crystal & space group & system & method & remark & result & experiment \\
\hline
Au15AgSn4 & P4/mmm & - & HSE & - & mean atomic volume 18.7 Å^3/atom & - \\
X2 phase Y2SiO5 & - & - & r²SCAN & - & shortest bond length from Si to its first coordination sphere 1.617 Å; first-shell Si bond distance (max.) 1.646 Å & - \\
fluorite-type NpH2 & - & +1.6% biaxial strain in the (001) plane & r2SCAN+SOC & not the ground state & electronic density of states near the Fermi level (within about 0.2 eV) 0.885 states/eV per atom; largest local magnetic moment (spin contribution) 3.303 μB; largest single-atom μ_orb (magnitude) 1.461 μB & - \\
Al5P4As & No. 166 & - & LAK & - & electronic density of states near the Fermi level (within about 0.2 eV) 0.229 states/eV per atom & - \\
h-BN & No. 194 & -3% biaxial strain in the (0001) plane & rev-vdW-DF2 & - & mean atomic volume 8.4 Å^3/atom & unstrained BN (P63/mmc): volume 9.04 Å³/atom (diffraction) \\
Ti3GaC & No. 221 & +3% biaxial strain in the (001) plane & GGA-PBEsol & - & mean atomic volume 14.7 Å^3/atom & - \\
Ni2CuSe6 & No. 12 & - & PBEsol+DMFT & - & maximum dynamically screened moment of a d shell in the paramagnetic state 0.068 μB; highest instantaneous on-site magnetic moment of the d electrons 1.076 μB; quasiparticle mass enhancement 1/Z 1.077 & - \\
Sr2NiAg & No. 194 & - & r²SCAN & - & electronic density of states near the Fermi level (within about 0.2 eV) 0.736 states/eV per atom; shear modulus (VRH average) 9.43 GPa; aggregate Young's modulus Y (VRH) 25.08 GPa; second-order elastic constant C11 54.11 GPa; second-order elastic constant C12 29.20 GPa; second-order elastic constant C13 10.63 GPa & - \\
Co2Ir6Ni & No. 69 & on the lattice of Co2Pt6Ni & r²SCAN & - & electronic density of states near the Fermi level (within about 0.2 eV) 1.141 states/eV per atom; spin polarization near the Fermi level -2.25 %; largest local magnetic moment (spin contribution) 2.014 μB & - \\
HfSeS & No. 164 & - & r2SCAN+D3(BJ) & - & mean atomic volume 23.6 Å^3/atom & - \\
Ca3SnNb2O9 & No. 164 & - & r²SCAN & - & E_form -2.72 eV/atom & - \\
Fe2CoPt3Ni2 & No. 160 & - & GGA-PBEsol & - & ρ_calc 14.23 g/cm3; mean nearest-neighbour distance 2.518 Å; cell length a 2.643 Å; lattice parameter c 50.53 Å; average of the 12 shortest interatomic distances from the Pt site 2.683 Å & - \\
Mn2Rh3Bi & No. 164 & - & AM05 & - & mean atomic volume 15.2 Å^3/atom & - \\
Ni7Al2 & P-3m1 & - & PET-OMat-S (machine-learned potential) & - & mean atomic volume 11.2 Å^3/atom & - \\
C2CdN2Se2 & P21/c & - & TASK & - & directionally averaged hole effective mass (harmonic mean) 1.363 mₑ & - \\
HfTaSnTe6 & No. 156 & +2% uniaxial strain along [11-20] & r2SCAN+D3(BJ) & - & mean atomic volume 30.5 Å^3/atom & - \\
PF3 & No. 173 & - & rev-vdW-DF2 & - & conduction-band effective mass 2.14 mₑ & - \\
C12H16Cl2AuN4O2 & No. 2 & -1.6% biaxial strain in the (001) plane & r2SCAN+D3(BJ) & - & cell length a 3.737 Å; cell parameter along the b axis 7.791 Å; lattice parameter c 12.58 Å; ρ_calc 2.368 g/cm3; mean nearest-neighbour distance 1.243 Å; shortest bond length from Cl to its first coordination sphere 2.517 Å & - \\
Ge6SnTe8 & No. 148 & - & SCAN+rVV10 & - & calculated electronic band gap 0.00 eV & - \\
In5Ga3P4As4 & Cm & +1% biaxial strain in the (010) plane & HSE & - & cell length a 13.73 Å; cell parameter along the b axis 8.143 Å; lattice parameter c 9.968 Å; ρ_calc 4.959 g/cm3; mean nearest-neighbour distance 2.482 Å; shortest bond length from Ga to its first coordination sphere 2.397 Å & - \\
ScTe2 & Immm & +0.5% uniaxial strain along [010] & r²SCAN & - & first-shell Sc bond distance (max.) 3.198 Å; mean lateral strain ε_lat -0.106 % & - \\
Mn2Fe2Pd3 & No. 44 & +2.25% shear strain between [100] and [010] & r²SCAN & doubtful: it relaxed to a cell whose proportions differ from the given one's by over 8% & electronic density of states near the Fermi level (within about 0.2 eV) 0.487 states/eV per atom; spin polarization near the Fermi level -40.84 %; largest local magnetic moment (spin contribution) 3.975 μB; energy relative to the unstrained structure 2.228 meV atom⁻¹; stress in shear 2.221 GPa & - \\
Ba2GeTe3 & P-3m1 & - & DFT-LDA & - & conduction-band effective mass 0.24 mₑ & - \\
CdClI & P21/m & - & r2SCAN-L & doubtful: it includes the strain energy of another functional's geometry & E_form -1.07 eV/atom & - \\